First-principles data

At the r2SCAN+rVV10 level, Co₂FeSi₆ (P-3m1) (+2% uniaxial strain parallel to [0001]) shows a density of states within about 0.2 eV of the Fermi level of 0.499 states/eV per atom.
At the TPSS level, SnAl₂SrO₆ (R32) (remark: doubtful: it includes the strain energy of another functional's geometry) shows a formation energy of -2.55 eV per atom.
According to PBE, ordered Cd₀.₅Zn₀.₅Te (P3m1) has a lowest optical phonon at the zone centre (negative if imaginary) of 33.83 cm⁻¹.
At the PBEsol level, K₂Si₄O₉ (P-1) (-0.8% uniaxial strain parallel to [100]) shows a longest distance from K to its first shell of neighbours of 3.070 Å and a mean transverse strain of 0.060 %.
At the HSE06@PBE level, a sheet of GaTe (under an in-plane biaxial strain of -1.2%) shows an ionization potential of 5.65 eV.
In experiments on unstrained BAs (F-43m), the volume is 13.63 Å³/atom (diffraction). At the PBE level, w-BAs (+2.4% biaxial strain parallel to (0001)) shows a volume of 14.6 Å³ per atom.
According to HSE06@PBE, Hf4S7Se (P3m1) (-1.5% biaxial strain in the (0001) plane) has a theoretical smallest direct gap of 1.629 eV.
According to HSE06@PBE, Ca3Zn2CdS3Se3 (P31m) has a theoretical smallest direct gap of 2.421 eV.
At the LDA level, SnPtSe4 (P-3m1) shows a density of states within about 0.2 eV of the Fermi level of 0.118 states/eV per atom.
According to PBEsol, PtSiC (F-43m) has a density of states within about 0.2 eV of the Fermi level of 0.436 states/eV per atom and a mean Fermi velocity of 5.572 10⁵ m/s.
At the Stillinger-Weber (force field) level, Hg₃S₂Se (Cm) (remark: without LO-TO splitting) shows a highest zone-center phonon frequency of 343 cm⁻¹.
According to PBE, ordered ZnTe₀.₂₅Se₀.₇₅ (P-43m) has a bulk modulus of 53 GPa.
According to MACE-MPA-0 (machine-learned potential), MgBaSe₂ (R-3m) (pressure: 2 GPa) has a lowest optical phonon at the zone centre (negative if imaginary) of 100.5 cm⁻¹.
In the lab, Ir (Fm-3m) at ambient pressure shows a volume of 14.15 Å³/atom (diffraction). At the revTPSS level, Ir (pressure: 3 GPa) shows a volume of 14.0 Å³ per atom.
Measurements on TiGe2 (Fddd) find a volume of 15.97 Å³/atom (diffraction). According to LDA, TiGe₂ (Immm) has a volume of 15.3 Å³ per atom.
According to MS2, InAuH₄ (Cmmm) has a theoretical band gap of 0.00 eV.